- Mg4SSe2Te in Pmm2: PET-OMAD-S+D3(BJ) (machine-learned potential) E_form -1.1 eV/atom
- galena (lead(II) sulfide): PET-OMat-S (machine-learned potential) (remark: without LO-TO splitting) top zone-centre optical mode 41 1/cm [experimental value: highest zone-centre phonon 65 cm⁻¹ (at 300 K)]
- InGa2Al3N6 in P3m1, no. 156, -2.4% biaxial strain in the (10-10) plane, other dimensions held: r2SCAN (remark: without LO-TO splitting) top zone-centre optical mode 887 1/cm
- GeSi3C6 in Cm, no. 8, +2.4% biaxial strain in the (010) plane, other dimensions held: r2SCAN+D3(BJ) near-Fermi-level density of states (DOS, window half-width ≈ 0.2 eV) 0.119 states/eV per atom
- bismuth monobromide in C2/m, no. 12: r2SCAN+D3(BJ) direction-averaged hole mass mh (harmonic mean) 0.461 m₀
- Co3Ni4Cu in P4mm, no. 99, -2% uniaxial strain along [100]: PBE magnetic moment 0.9 μB/atom
- TlAsGe2N4 in I-4: PBEsol volumetric mass density 7.238 g/cc, nearest-neighbor distance averaged over all atoms 1.998 Å, lattice parameter along the a axis 5.154 Å, c lattice constant 8.302 Å, average nearest-neighbor distance at the 4-coordinate As site 2.293 Å
- Li8GeO6 in P63cm: PET-OMat-S (machine-learned potential) Voigt–Reuss–Hill shear modulus 51.18 GPa, isotropic Young's modulus in the Voigt–Reuss–Hill (VRH) scheme 124.8 GPa, c11 138.8 GPa, c12 42.57 GPa, c13 42.78 GPa, c33 133.9 GPa